DFT results

Within DFT (PBEsol), a neutral Se vacancy in a sheet of SSeTi (36-atom supercell, elemental reference states) (remark: doubtful: it includes the strain energy of another functional's geometry) is found to have a formation energy of 1.43 eV. The (100) surface plane of Ge2Si3Sn in Imm2 (8.0-Å-thick slab passivated with hydrogen) was studied in DFT (r2SCAN), where its electron affinity (EA) equals 3.47 eV. Within DFT (PBEsol), the (001) surface of α-cristobalite SiO2 in P41212 (8.8 Å film) is found to have an average nearest-neighbor distance of 1.592 angstrom, a slab thickness between the outermost nuclei of 7.910 angstrom and a shortest interatomic distance of 1.524 angstrom. PbSSeSn in R3m was studied in WC, where its GH equals 32.66 GPa, its Hill-averaged Young's modulus equals 82.56 GPa, its elastic stiffness c11 equals 99.78 GPa, its elastic stiffness c12 equals 29.28 GPa, its elastic stiffness c13 equals 45.71 GPa and its elastic stiffness c33 equals 84.02 GPa. The (001) surface plane of SnTe2 in Pa-3 (7.5 Å slab) was studied in DFT-LDA, where its ionization potential (IP) equals 4.59 eV. Within DFT (PBE), a neutral S vacancy (next to 3 Mo) in MoSSeTe2W in P3m1 (36-atom supercell, elemental reference states) (remark: doubtful: it includes the strain energy of another functional's geometry) is found to have a formation energy of 3.08 eV. The (11-20) surface plane of Al2AsP in R3m (15.8 Å slab) was studied in RPBE, where its ionization potential (IP) equals 5.41 eV. A Br substitutional on Se in MoSeTe in P-6m2 (1/8 substitution) was studied in optB88-vdW (remark: doubtful: the moment doesn't fit the electron count, so bands are partly filled on this k-mesh), where its net spin magnetic moment per cell equals 0.556 Bohr magnetons and its largest local magnetic moment (spin contribution) equals 0.214 Bohr magnetons. A nanosheet of MoS4W in Pm (3 layers thick) was studied in HSE06@PBE (remark: doubtful), where its ionization potential (IP) equals 5.44 eV. CN2Nb3 in P6322 was studied in DFT (PBEsol), where its V/N equals 10.6 Å3/atom. When Al2O3 (phase not stated) is measured, the mean surface energy is 0.905 J/m² (polycrystal). The (001) surface plane of theta-Al2O3 (10.9 Å slab) was studied in PBE+D3(BJ) (remark: doubtful: it includes the strain energy of another functional's geometry), where its surface energy γ equals 1.92 J m⁻². Within DFT (PBE), Al4InSb5 in Imm2 is found to have a bulk modulus of 47 GPa. Within DFT-LDA, the (100) surface plane of MnP in Pnma (10.3 Å slab) is found to have an average DOS within approximately ±0.2 eV of the Fermi level of 0.733 states/eV per atom, a degree of spin polarisation around EF of -12.80 % and a largest local magnetic moment (spin contribution) of 2.497 Bohr magnetons. The (11-20) surface of NiAuSn2 in P-3m1 (12.5 Å film) was studied in DFT (r2SCAN) (remark: doubtful: it includes the strain energy of another functional's geometry), where its surface energy γ equals 1.00 J m⁻². Within DFT (r2SCAN), the (001) surface plane of GaS8V4 in F-43m (14.4 Å slab) is found to have an average DOS within approximately ±0.2 eV of the Fermi level of 0.130 states/eV per atom, a degree of spin polarisation around EF of -94.34 % and a largest local magnetic moment (spin contribution) of 1.457 Bohr magnetons. Experiment gives GaN (wurtzite, P63mc) a density of 6.095 g/cm³ (300 K). Within DFT (PBE), rock-salt GaN is found to have a lattice constant a of 4.273 angstrom, a D_calc of 7.127 g/cm3, an average nearest-neighbor distance of 2.137 angstrom and a shortest interatomic distance of 2.137 angstrom. A Si substitutional on Ga in BGaP2 in R3m (+1% biaxial strain in the (0001) plane (cubic {111}), 1 in 7 substituted) was studied in PET-OMat-S (machine-learned potential), where its ΔE_sub equals 0.18 eV. As substituting for S in Na3AuS2 in R-3c (12.5% As) was studied in DFT (PBEsol), where its net spin magnetic moment per cell equals 0.999 Bohr magnetons and its largest local magnetic moment (spin contribution) equals 0.276 Bohr magnetons. A La substitutional on Ba in cotunnite-type BaCl2 (12.5% La substitution) was studied in DFT (PBE), where its net spin magnetic moment per cell equals 1 Bohr magnetons and its largest local magnetic moment (spin contribution) equals 0.637 Bohr magnetons. A nanosheet of Ge3SSb6Se2Te9 was studied in DFT (PBE), where its computed band-gap energy equals 0.23 eV. NiPdSi2 in P21/m was studied in DFT (PBE), where its V/N equals 13.7 Å3/atom. When MoO2 (P21/c) is measured, the work function is 5.9 eV (photoemission spectroscopy). The (001) surface plane of rutile MoO2 (5.4 Å slab) was studied in DFT (PBEsol), where its WF equals 4.09 eV. In the lab, Sn3N4 (Fd-3m) shows an ionisation energy of 5.9 eV (film). Within DFT (PBEsol), the (0001) surface of β-Sn3N4 in P63/m (3.4 Å film) is found to have an ionization potential (IP) of 6.14 eV. GeMgO4Zn in C2/m was studied in DFT (PBE), where its direction-averaged optical dielectric constant equals 3.681 and its orientationally averaged refractive index in the long-wavelength limit equals 1.919.